Zn3Se2Te in P3m1, No. 156; HSEsol; calculated Eg (direct): 1.333 eV; hole conductivity effective mass (directional harmonic mean): 0.274 m_0
TaTiMn4B2 in Amm2, No. 38, +2.4% axial strain along [100] at fixed cross-section; PBEsol; density of states within about 0.2 eV of the Fermi energy: 0.878 states/eV per atom; spin polarization P close to the Fermi level: -14.87 %; maximum local spin moment: 0.324 Bohr magnetons; strain energy Es: 8.913 meV per atom; tension-positive uniaxial stress: 11.18 GPa
Si7C5Ge2 in R3m, No. 160, pressure: 1 GPa; r2SCAN+rVV10; unit cell dimension a: 3.019 Å; c-axis lattice parameter: 69.63 Å; crystal density: 3.643 g/cc; avg. NN distance rNN: 1.953 Å; smallest first-neighbour distance of carbon: 1.853 Å; first-shell C bond distance (max.): 1.902 Å
Nb2NiPt in P2/m, No. 10, (001) biaxial strain, ε = -0.75%; r²SCAN; first-shell Nb bond distance (max.): 3.006 Å; strain along the (001) plane normal: 0.651 %
palladium diphosphide (PdP2) in Pa-3, No. 205; PET-MAD-S 1.6 (machine-learned potential); K0: 146 GPa
Mn(dca)2 (MnC4N6) in P42/mnm, No. 136; PBEsol (remark: not the ground state); total magnetic moment per atom: 0.45 μ_B/atom
CrMoSi3C5 in R3m, No. 160; vdW-DF2; density of states within about 0.2 eV of the Fermi energy: 0.148 states/eV per atom; spin polarization P close to the Fermi level: 6.47 %; maximum local spin moment: 2.077 Bohr magnetons
Ni5GaAs in P4/mmm, No. 123; r²SCAN; density of states within about 0.2 eV of the Fermi energy: 0.213 states/eV per atom
Ti3Cu4 in I4/mmm, No. 139, uniaxially strained by -2.4% along [001]; SevenNet-l3i5 (machine-learned potential); cell volume per atom: 13.9 Å^3/atom [measured: unstrained Ti3Cu4 (I4/mmm): volume 13.86 Å³/atom (diffraction)]
Ti2N2S in Cmc21, No. 36, uniaxially strained by +1% along [001]; r²SCAN; low-frequency dielectric constant: 14.0
CsK2MnO4 in I-42m; HSE06; cell volume per atom: 20.2 Å^3/atom
Na5InF8 in R-3m, No. 166, initialized in the R-3m phase; HSE06; unit cell dimension a: 6.610 Å; c-axis lattice parameter: 16.75 Å; crystal density: 3.001 g/cc; avg. NN distance rNN: 2.139 Å; shortest In nearest-neighbor distance: 2.092 Å
In2GaAlP4 in R3m, No. 160, (0001) biaxial strain, ε = +0.8%; PBEsol; average electron effective mass: 0.11 m_0
LuFe2CoC in P4/mmm, No. 123; r²SCAN; cell volume per atom: 12.6 Å^3/atom
YAgAl in Imm2, No. 44; PBEsol; formation energy from the elements: -0.47 eV atom⁻¹
stannite Cu2HgGeS4, uniaxially strained by -1% along [100]; PBEsol; strain energy Es: 0.341 meV per atom; tension-positive uniaxial stress: -0.477 GPa